At the revPBE+D3 level, CoSb2O6 [P42/mnm] (remark: D3 may have made this false) shows an a of 4.692 Å and a lattice constant c of 9.490 Å. Experiment gives CoSb2O6 (P42/mnm) a = 4.649, c = 9.276 Å (powder, neutron diffraction).
At the r2SCAN0 level, monoclinic BaGa2Si2O8 [#15] shows an a of 13.438 Å, a unit cell dimension b of 13.194 Å, a lattice constant c of 8.716 Å and a β of 100.84 degrees.
According to HSEsol, Ni3V2O8 [Cmce] has an a of 5.849 Å, a unit cell dimension b of 11.270 Å and a lattice constant c of 8.145 Å. In experiments on it, a = 5.906, b = 11.38, c = 8.24 Å (diffraction, on the paper's own axes).
At the revPBE level, chalcopyrite CuInS2 [I-42d] shows an a of 5.627 Å and a lattice constant c of 11.337 Å. Experimentally, it has a = 5.527, c = 11.149 Å (powder X-ray diffraction).
According to AM05, monazite-type SrCrO4 has an a of 6.725 Å, a unit cell dimension b of 7.420 Å, a lattice constant c of 8.587 Å and a β of 126.05 degrees. Measurements on it find a = 7.065, b = 7.376, c = 6.741 Å (monazite-type, P21/n setting, powder XRD, on the paper's own axes).
According to LDA, zircon-type BiVO4 has an a of 7.222 Å and a lattice constant c of 6.362 Å. When BiVO4 (I41/amd) is measured, a = 7.303, c = 6.458 Å (dreyerite, zircon type).
At the AM05 level, paramelaconite (Cu4O3) shows an a of 5.837 Å and a lattice constant c of 9.723 Å. In the lab, it shows a = 5.84, c = 9.93 Å (paramelaconite, tetragonal).
At the revPBE+D3 level, RbCuZrSe3 [Cmcm] shows an a of 3.833 Å, a unit cell dimension b of 15.001 Å and a lattice constant c of 10.077 Å. When it is measured, a = 3.895 Å (single crystal, 293 K, single-crystal X-ray diffraction, on the paper's own axes).
At the revPBE level, filled skutterudite CeFe4P12 [Im-3] shows an a of 7.820 Å. Measurements on it find a = 7.791 Å (single crystal, 300 K, synchrotron X-ray azimuthal scan).
At the HSE06 level, Hg7InS6Cl5 [P-1] shows an a of 7.621 Å, a unit cell dimension b of 10.908 Å, a lattice constant c of 14.108 Å, a unit cell angle ∠(b, c) of 110.27 degrees, a β of 106.94 degrees and an angle between the a and b axes of 91.23 degrees.
According to HSE06, orthorhombic Ba2HgS5 [#62] has an a of 12.199 Å, a unit cell dimension b of 8.762 Å and a lattice constant c of 8.455 Å. Experimentally, it has a = 12.19, b = 8.677, c = 8.371 Å (293 K, diffraction, on the paper's own axes).
According to LAK, NaLuS2 [R-3m] has an a of 3.910 Å and a lattice constant c of 19.764 Å. Measurements on it find a = 3.891 Å (X-ray diffraction).
According to BEEF-vdW, B2 TiRu has an a of 3.087 Å. Measurements on it find a = 3.06 Å (CsCl type).
According to OFR2, bowieite (Rh2S3) has an a of 8.475 Å, a unit cell dimension b of 5.987 Å and a lattice constant c of 6.138 Å. In the lab, it shows a = 8.462, b = 5.985, c = 6.138 Å (diffraction, on the paper's own axes).
At the r2SCAN+rVV10 level, α-Nb2C [#62] shows an a of 10.953 Å, a unit cell dimension b of 3.087 Å and a lattice constant c of 4.966 Å.
According to PBE, andradite (Ca3Fe2Si3O12) has an a of 12.189 Å. Experiment gives it a = 12.04 Å (garnet).
According to optB86b-vdW, Fe2P-type Pd2Ge has an a of 6.761 Å and a lattice constant c of 3.420 Å. Measurements on it find a = 6.712, c = 3.408 Å (Fe2P type).
At the LAK level, cubic Bi4Si3O12 [#220] shows an a of 10.406 Å. In experiments on it, a = 10.294 Å (eulytite).
According to optB88-vdW, L21 Cu2MnAl has an a of 5.923 Å. When it is measured, a = 5.949 Å (L21, 298 K).
According to r2SCAN, tetragonal Cs2PdSe8 [#142] has an a of 15.216 Å and a lattice constant c of 13.153 Å.
According to rev-vdW-DF2, K2Mn(SO4)2·2H2O [P-1] has an a of 6.520 Å, a unit cell dimension b of 7.306 Å, a lattice constant c of 10.728 Å, a unit cell angle ∠(b, c) of 72.67 degrees, a β of 74.22 degrees and an angle between the a and b axes of 70.04 degrees.
According to revPBE, Nb4AlC3 MAX phase has an a of 3.157 Å and a lattice constant c of 24.402 Å. As measured, it has a = 3.13, c = 24.121 Å (powder, X-ray diffraction).
According to LDA, rock salt RbH [#225] has an a of 5.787 Å. When it is measured, a = 6.052 Å (rock-salt).
At the vdW-DF3-opt2 level, tetragonal SrMg3SiN4 [#88] shows an a of 11.545 Å and a lattice constant c of 13.541 Å. As measured, SrMg3SiN4 (I41/a) has a = 11.495, c = 13.512 Å (293 K, diffraction).
At the BLYP level, RbTiO(PO4) [Pna21] shows an a of 13.263 Å, a unit cell dimension b of 6.653 Å and a lattice constant c of 10.756 Å. In experiments on RbTiO(PO4) (Pna21), a = 12.963, b = 6.503, c = 10.562 Å (293 K, diffraction, on the paper's own axes).
According to LDA, orthorhombic TmAu3 [#59] has an a of 4.886 Å, a unit cell dimension b of 5.869 Å and a lattice constant c of 5.027 Å. Measurements on it find a = 5.068, b = 6.03, c = 4.93 Å (diffraction, on the paper's own axes).
According to PBE+D3, monoclinic Ba2ZnSi2O7 [#15] has an a of 8.460 Å, a unit cell dimension b of 10.731 Å, a lattice constant c of 8.475 Å and a β of 111.26 degrees.
At the PBE level, B1 BaO shows an a of 5.574 Å. When it is measured, a = 5.52 Å (sodium chloride structure, 298 K).
According to B3LYP, FeB-type ThSi has an a of 7.924 Å, a unit cell dimension b of 4.296 Å and a lattice constant c of 5.984 Å. Experiment gives it a = 7.88, b = 4.15, c = 5.89 Å (diffraction, on the paper's own axes).
According to rVV10, β-pyrochlore CsOs2O6 has an a of 10.281 Å. As measured, it has a = 10.149 Å (β-pyrochlore).
According to LDA, fcc Cu has an a of 3.518 Å. Experimentally, it has a = 3.61 Å (fcc, 298 K).
According to HSEsol, β-Ga2O3 [C2/m] has an a of 12.163 Å, a unit cell dimension b of 3.018 Å, a lattice constant c of 5.762 Å and a β of 103.82 degrees. In experiments on it, a = 12.214, b = 3.037, c = 5.798 Å (beta (monoclinic), on the paper's own axes).